DFT results

orthorhombic NiFeO(PO₄) (Pnma, No. 62) was studied in r2SCAN+U, where its largest atomic moment equals 3.90 μB, its magnetisation equals 0.00 T and its lead of parallel spins over the best other order equals -69 meV per magnetic atom.

Within r2SCAN+rVV10, monoclinic arsenic triselenide (P2₁/c, No. 14) is found to have a density of 4.91 g/cm³, an energy above competing phases of -34 meV/atom and a cohesive energy of 2.98 eV/atom. In experiments on it, the density is 4.85 g/cm³ (monoclinic, single crystal, 293 K). In experiments on As2Se3 (phase not stated), the cohesive energy is 2.93 eV per atom (heats of formation).

Within HSE, BaSrTi2O6 (Fm-3m) is found to have a net moment of 0.00 μB per atom.

Within GGA-PBEsol, orthorhombic Co-Rh compound CoRh (Pmma, No. 51) is found to have an energy of formation of 0.05 eV per atom.

Within GGA-PBE, tetragonal barium copper silicide BaCu₂Si₂ (I4/mmm, No. 139) is found to have an energy of formation of -0.26 eV per atom.

hexagonal Eu-Tl compound EuTl₂ (P6₃/mmc, No. 194) was studied in r²SCAN, where its volume equals 30.0 Å³ per atom. As measured, EuTl2 (P63/mmc) has a volume of 29.14 Å³/atom (diffraction).

CaNi2Pb (P4mm) was studied in r²SCAN (remark: the magnetic order is undecided), where its largest atomic moment equals 0.90 μB, its magnetisation equals 0.18 T, its size of the spin polarisation at Fermi level equals 50 % and its lead of parallel spins over the best other order equals 0.0 meV per magnetic atom.

triclinic sodium mercury fluoride Na₂Hg₃F₁₂ (P1̄, No. 2) was studied in r²SCAN, where its density equals 5.71 g/cm³, its energy above competing phases equals 29 meV/atom and its cohesive energy equals 2.43 eV/atom.

Within rev-vdW-DF2, monoclinic ordered KSn₀.₅Ge₀.₅F₃ (Pm, No. 6) is found to have a volume of 19.3 Å³ per atom.

Within PBEsol+DMFT at 600 K with a fixed double counting, tetragonal Mn-Rh-Ir compound MnRhIr (P4mm, No. 99) (double counting: fixed, kelvin: 600) is found to have a magnetic ions' share of the states at the poorer edge of the gap by DMFT, taken as 0 if there is no gap or a wide band sets it of 0.0 %.

monoclinic lithium aluminum molybdenum oxide Li₃AlMo₂O₆ (C2/m, No. 12) was studied in r2SCAN+U, where its volume equals 9.5 Å³ per atom.

tetragonal W-Ru-Ga compound WRu₃Ga₂ (P4/nmm, No. 129) was studied in r²SCAN, where its ratio of the density of states at the Fermi level to its mean on the emptier side equals 0.54 and its mean density of states on the emptier side equals 0.34 per eV per atom.

hexagonal protactinium nickel phosphide PaNiP (P6₃/mmc, No. 194) (wavelength: 633, thickness: 10) was studied in r²SCAN, where its least plasma energy over polarisations equals 0.98 eV, its reflectance at 633 nm equals 49 %, its plasmonic quality −ε1/ε2 at 633 nm equals 0.00, its lightness L* equals 77, its redness a* equals -3 and its yellowness b* equals 5.

Within r²SCAN, monoclinic lithium radium zinc oxide Li₂RaZn₂O₄ (C2/m, No. 12) is found to have a density of 6.48 g/cm³, an energy above competing phases of 29 meV/atom and a cohesive energy of 4.07 eV/atom.

Within r2SCAN+D4, monoclinic SiI₂F₂ (P2₁/m, No. 11) is found to have a net moment of 0.00 μB per atom.

Within r2SCAN+U, orthorhombic calcium nickel oxide Ca₅Ni₂O₈ (Immm, No. 71) is found to have a largest atomic moment of 1.72 μB, a magnetisation of 0.00 T and a lead of parallel spins over the best other order of -1 meV per magnetic atom.

Within r2SCAN+U, NbV3O8 (Immm) is found to have a density of 4.96 g/cm³.

Within r2SCAN+rVV10, cubic CoSI (F4̄3m, No. 216) is found to have a net moment of 0.00 μB per atom.

Within r2SCAN+U, tetragonal potassium cobalt oxide KCo₂O₄ (I4̄, No. 82) is found to have a net moment of 0.14 μB per atom.

Ba2NiF6 (I4/mmm) was studied in r²SCAN, where its density equals 5.56 g/cm³, its energy above competing phases equals -3 meV/atom and its cohesive energy equals 5.11 eV/atom.

LiGeP (R3m) was studied in rev-vdW-DF2, where its density equals 3.25 g/cm³.

RuBi4Br2 (C2/m) was studied in r2SCAN+rVV10, where its energy of formation equals -0.33 eV per atom.

orthorhombic perovskite EuVO₃ was studied in r²SCAN, where its net moment equals 0.00 μB per atom.

RhTeCl (P21/m) was studied in r2SCAN+rVV10, where its density equals 6.33 g/cm³ and its cohesive energy equals 3.92 eV/atom.

hexagonal Lu-Hf-Ni-Al compound Lu₄Hf₄Ni₂Al₉ (P6̄m2, No. 187) was studied in r²SCAN, where its volume equals 18.2 Å³ per atom.

monoclinic K₃NiSiO₅ (C2/m, No. 12) was studied in r²SCAN, where its volume equals 17.8 Å³ per atom.

tetragonal Cs-Cd-Tl compound CsCdTl₃ (I4̄m2, No. 119) was studied in r²SCAN, where its energy of formation equals -0.08 eV per atom.

Within r2SCAN+U+V, monoclinic cobalt trifluoride (C2/c, No. 15) (element: Co) is found to have a mean U by linear response in r2SCAN of 5.68 eV and a mean V to the ligands by linear response in r2SCAN of 1.25 eV.

Within r2SCAN+U, tetragonal chromium tungsten oxide CrW₂O₆ (P4₂/mnm, No. 136) is found to have a volume of 11.0 Å³ per atom.

Within r²SCAN, monoclinic titanium trisulfide (P2₁/m, No. 11) is found to have an electronic permittivity by r2SCAN of 9.71.

Within r2SCAN+U, monoclinic lithium manganese chromium oxide Li₄Mn₃CrO₈ (C2/m, No. 12) is found to have an energy of formation of -2.21 eV per atom.

rhombohedral cesium tin fluoride (R3̄, No. 148) was studied in HSE, where its calculated least direct gap equals 5.11 eV.